Simulation summary

Formula	Space group	Case	Functional	Remark	Formation energy [eV/atom]	measured
Cd3MgO4	Cmmm	chemically ordered, Immm	SevenNet-0 (machine-learned potential)	-	-1.42	-
Ag3Co2Cu3	Amm2	-	GGA-PBEsol	-	0.27	-
Ag2Au	P-3m1	-	AM05	doubtful: it includes the strain energy of another functional's geometry	-0.02	-
Hf2S3Se	R3m	-	r2SCAN+D3(BJ)	-	-1.57	-
Si5Sn	P3m1	-	GGA-PBEsol	-	0.11	-
Ag2Ga3SnZr2	Fmmm	-	vdW-DF-cx	doubtful: it includes the strain energy of another functional's geometry	-0.41	-
Cs4O4Ti	C2/m	-	N12	doubtful: it includes the strain energy of another functional's geometry	-1.53	-
Ba3P4Tl2	C2/c	-	SevenNet-0 (machine-learned potential)	-	-0.63	-
B3In4P6Sb	R3m	-	PET-OMat-S (machine-learned potential)	-	0.15	-
CaGeSe4SnSr	P-1	-	HSE	-	-1.19	-
GaNb6Ti	Amm2	-	GGA-PBEsol	-	-0.10	-
L12 Cu3Pd	Pm-3m	-	r²SCAN	-	-0.10	-
KRbSZn	F-43m	-	MS-B86bl	-	-0.41	-
C5MoSi2Ta2	P3m1	P3m1 ordered phase, 0% dissimilar pairs	r²SCAN	-	-0.03	-
C18H4I4N4S4	P-1	-	HSE06+D3(BJ)	doubtful: it includes the strain energy of another functional's geometry	0.15	-
CaCuGe2Zn	I-4m2	-	optB88-vdW	-	-0.40	-
NiZn2In	P63/mmc	-	GGA-PBEsol	-	-0.09	-
CuF2	Pa-3	-	GGA-PBEsol	-	-1.46	CuF2 (P21/c): formation enthalpy -539.74 kJ/mol, or -1.8647 eV/atom (298 K)
MoNbSe4	Cmm2	-	r2SCAN+rVV10	-	-0.86	-
Fe3InSn2	P6/mmm	-	GGA-PBEsol	not the ground state	-0.04	-
IrNi2PtW2	P4mm	-	HSE	-	0.06	-
Cl3FeRb	Pm-3m	-	MS1	-	-1.29	-
Cu3In2	Fddd	-	GGA-PBEsol	-	0.17	-
Mn5S6	P-31c	-	GGA-PBEsol	not the ground state	-0.59	-
AsBi2O8V	I-4	-	r²SCAN	-	-1.81	-
C8Si3Sn3	R3m	-	GGA-PBEsol	-	0.70	-
2H-TaTe2	-	-	r2SCAN-L	doubtful: it includes the strain energy of another functional's geometry	-0.37	-
Cd5Mg2O7	Imm2	-	GGA-PBEsol	-	-1.49	-
Co2Ni3	C2/m	-	AM05	doubtful: it includes the strain energy of another functional's geometry	0.00	-
Ag3Mo5	Cmm2	-	MS0	doubtful: it includes the strain energy of another functional's geometry	0.27	-
PdZr	P4/nmm	-	PET-MAD-S 1.6 (machine-learned potential)	-	-0.59	PdZr (Cm): formation enthalpy -122.6 kJ/mol (high-temperature mixing calorimetry at 1400 K)
Ag2CuFr3Sb2	C2/m	-	HSE	-	-0.33	-